DFT results

TPSS predicts that LaCuGa3 (I4mm) (uniaxially strained by +2% along [110]) has a DOS within ~0.2 eV of EF of 0.345 states/eV per atom. DFT (PBEsol) gives Ba5Zn6 (P-6m2) a DOS within ~0.4 eV of EF of 0.841 states/eV per atom, an arithmetic mean of the Voigt and Reuss shear moduli of 10.13 GPa, a VRH Young's modulus of 26.84 GPa, an elastic tensor component C11 of 37.23 GPa, an elastic tensor component C12 of 18.55 GPa and an elastic tensor component C13 of 19.40 GPa. hybrid DFT (HSE06) predicts that AgZn2AlSe4 (Pm) has a calculated bandgap of 1.2 eV. DFT (PBEsol) gives Nb5Pt (C2/m) an average first-shell bond length around the Nb site of 2.974 Å. DFT (PBEsol) predicts that PbTiGeO5 (C2/c) has a volume per atom of 13 Å^3/atom. GFN1-xTB (tight binding) gives ZrSe3 (Cmcm) (at 3 GPa) a DOS within ~0.2 eV of EF of 0.471 states/eV per atom. hybrid DFT (HSE06) gives Nb2PtCo3 (R-3m) a calculated bandgap of 0.0 eV. In the lab, unstrained U3Sb4 (Th3P4 type, I-43d) shows a saturation moment per atom of 0.669 μB. PBEsol+SOC predicts that Th3P4-type U3Sb4 ((111) biaxial strain, ε = +2.4%) has a net magnetization of 0.7 μB/atom. PET-OMat-S (machine-learned potential) predicts that Lu8Fe2InGa5 (I4/mmm) has a formation energy from the elements of -0.4 eV/atom. r2SCAN+SOC predicts that YPd5Al4 (P4/mmm) (uniaxially strained by +0.75% along [100]) has a volume per atom of 15 Å^3/atom. DFT (PBEsol) gives Fe2CoGe (F-43m) a calculated bandgap of 0.0 eV. sX-LDA predicts that C2H12F6N6Ti (C2/m) (at 4 GPa) has a calculated bandgap of 3.6 eV. PBE+U gives CuMnOF3 (P21) an a-axis length of 5.226 Å, a b of 4.898 Å, a c-axis lattice parameter of 6.423 Å and a lattice parameter β (conventional cell) of 111.5 °. DSH gives Rb3SF (Pm-3m) a calculated bandgap of 4.2 eV. SOGGA gives Ta3Co7FeAl (P3m1) a DOS within ~0.4 eV of EF of 1.185 states/eV per atom, a spin polarization around the Fermi energy of -5.93 % and a highest spin magnetic moment among all atomic sites of 1.080 μB. hybrid DFT (HSE06) gives CoPdZrSi2 (F222) a volume per atom of 14 Å^3/atom. DFT (r2SCAN) predicts that SrCd6ZnAg3 (Amm2) (under 2 GPa pressure) has an a-axis length of 4.518 Å, a b of 7.858 Å, a c-axis lattice parameter of 13.25 Å, a ρ_calc of 8.129 g/cc, a mean distance to the closest neighbouring atom of 2.793 Å and a minimum first-shell coordination distance d_min of Cd of 2.701 Å. DFT (r2SCAN) gives ScMnIr4 (F-43m) (on the lattice of ScMnNi4) a net magnetization of 0.8 μB/atom. DFT (r2SCAN) gives KCdPS4 (I-4) a me* of 0.65 m_e. MS0 predicts that Pd5ZnBi (P4/mmm) ((001) biaxial strain, ε = +3%) (remark: doubtful) has a DOS within ~0.2 eV of EF of 0.683 states/eV per atom. DFT (PBEsol) gives Ir5CuAl4 (P4/mmm) ((001) biaxial strain, ε = -0.5%) a volume per atom of 13 Å^3/atom. DFT (r2SCAN) predicts that TiAl3N4 (Pm-3m) has a DOS within ~0.2 eV of EF of 0.168 states/eV per atom. DFT (r2SCAN) predicts that Pb3Si13 (R3m) (under 2 GPa pressure) has a volume per atom of 23 Å^3/atom. SOGGA gives Sc3InAl2N6 (Amm2) (uniaxially strained by -1.2% along [010]) a calculated smallest valence-to-conduction band gap at the same k-point of 0.652 eV. In the lab, unstrained RuO2 (P42/mnm) shows a volume of 10.45 Å³/atom (diffraction). DFT (r2SCAN) gives ruthenium dioxide (C2/m) ((001) biaxial strain, ε = +1%) a volume per atom of 11 Å^3/atom. DFT (r2SCAN) gives Si5CSn4 (R3m) (at 1.5 GPa) a volume per atom of 23 Å^3/atom. Measurements on unstrained AgAlSe2 (I-42d) find a volume of 23.83 Å³/atom (diffraction). PET-MAD-S 1.6 (machine-learned potential) gives silver aluminum selenide (P-4m2) ((001) biaxial strain, ε = +1.5%) a volume per atom of 25 Å^3/atom. r2SCANh gives Mg3ZnAl2P2N8 (P1) a calculated bandgap of 4.5 eV. MACE-MPA-0 (machine-learned potential) gives BaNi4InO7 (F-43m) (remark: without LO-TO splitting) a top zone-centre optical mode of 460 cm^-1. MACE-MPA-0 (machine-learned potential) predicts that Sc2S2Se (Immm) has a formation energy from the elements of -1.8 eV/atom. In experiments on unstrained Ta2O5 (phase not stated), the band gap is 4.2 eV (300 K). DD-PBE0+SOC gives Ta2O5 (P-1) (on the lattice of V2O5) a calculated bandgap of 5.3 eV. DFT (PBEsol) gives Sr2Te3 (P-1) a lowest optical phonon frequency at Γ (imaginary shown as negative) of 49.28 cm^-1.